{"formula": "MgO (magnesium oxide)", "sg": "#225", "case": "+2.25% shear deformation between [001] and [110]", "xc": "r2SCAN+rVV10", "energy relative to the unstrained cell [meV/atom]": 2.305, "shear stress [GPa]": 3.580}
{"formula": "L12 Pt3Sn", "case": "biaxial ε∥ = -1%, (001) plane", "xc": "r2SCAN+SOC", "calculated band gap [eV]": 0.00}
{"formula": "B2 AuZn", "case": "P = 5 GPa", "xc": "GGA-PBE", "density of states within about 0.2 eV of the Fermi level [states/eV per atom]": 0.231, "mean Fermi velocity [10⁵ m/s]": 15.03}
{"formula": "HgZnAs", "sg": "#216", "xc": "AM05", "density of states within about 0.2 eV of the Fermi level [states/eV per atom]": 0.575, "mean Fermi velocity [10⁵ m/s]": 7.257}
{"formula": "lonsdaleite silicon", "case": "P = 4 GPa", "experiment": "Si (4-layer polytype, P63/mmc) at ambient pressure: band gap = 1.2 eV (optical transmission)", "xc": "revPBE", "calculated band gap [eV]": 0.43}
{"formula": "ZrTaGe2", "sg": "#166", "xc": "GGA-PBE", "volume [Å³/atom]": 19.3}
{"formula": "InBNAs", "sg": "#160", "xc": "r2SCAN meta-GGA", "density [g/cm³]": 6.526, "mean distance to the nearest neighbour [Å]": 1.969, "lattice constant a [Å]": 2.761, "lattice constant c [Å]": 24.81, "mean distance from the B site to its 3 nearest neighbours [Å]": 1.638}
{"formula": "TiTaC2", "sg": "#166", "xc": "r2SCAN meta-GGA", "resistivity times mean free path, ρλ (in the basal plane) [10⁻¹⁶ Ω m²]": 9.689, "resistivity times mean free path, ρλ (along c) [10⁻¹⁶ Ω m²]": 9.206}
{"formula": "wurtzite ZnO", "sg": "P63mc", "case": "+1.5% uniaxial strain along [0001]", "experiment": "ZnO (P63mc): highest zone-centre phonon = 552 cm⁻¹ (the silent B1 mode, at 10 K, by inelastic neutron scattering, on a single crystal)", "xc": "MACE-MPA-0 (machine-learned potential)", "remark": "without LO-TO splitting", "top optical phonon [cm-1]": 501}
{"formula": "GaAl2N3", "sg": "#156", "xc": "GGA-PBEsol", "lowest optical phonon at the zone centre (negative if imaginary) [cm⁻¹]": 144.6, "mean lattice thermal conductivity at 300 K [W/(m K)]": 130.7, "lattice thermal conductivity across the c axis at 300 K [W/(m K)]": 157.0, "lattice thermal conductivity along the c axis at 300 K [W/(m K)]": 78.23, "mean lattice thermal conductivity at 300 K with a single isotope of each element [W/(m K)]": 137.9}
{"formula": "Cd2BeSe3", "sg": "I-4m2", "xc": "PET-OMAD-S (machine-learned potential)", "remark": "without LO-TO splitting", "top optical phonon [cm-1]": 470}
{"formula": "Na2BeO2 (sodium beryllate)", "sg": "#139", "xc": "GGA-PBEsol", "energy of formation [eV/atom]": -1.78}
{"formula": "bcc niobium", "case": "biaxial ε∥ = +0.75%, (001) plane", "experiment": "unstrained Nb (Im-3m): plasma energy = 7.91 eV (from infrared Drude fit, optical), plasma energy = 7.21 eV (from infrared Drude fit, optical), product of resistivity and mean free path = 3.72 10⁻¹⁶ Ω m² (the material constant of Mayadas et al.)", "xc": "GGA-PBEsol", "density of states within about 0.2 eV of the Fermi level [states/eV per atom]": 1.504, "mean Fermi velocity [10⁵ m/s]": 5.630, "Drude plasma energy (mean over directions) [eV]": 9.332, "Drude plasma energy (in the basal plane) [eV]": 9.280, "Drude plasma energy (along c) [eV]": 9.435, "resistivity times mean free path, ρλ (mean over directions) [10⁻¹⁶ Ω m²]": 3.853}
{"formula": "half-Heusler TiNiGe", "sg": "#216", "xc": "DFT-LDA", "mean electron mass [m_e]": 0.88}
{"formula": "Ag3Pb", "sg": "#221", "xc": "GGA-PBE", "transverse speed of sound in a polycrystal [km/s]": 1.226, "elastic Debye temperature [K]": 149.9}
{"formula": "HfTa3Al2C2", "sg": "#156", "xc": "GGA-PBE", "density of states within about 0.2 eV of the Fermi level [states/eV per atom]": 0.321}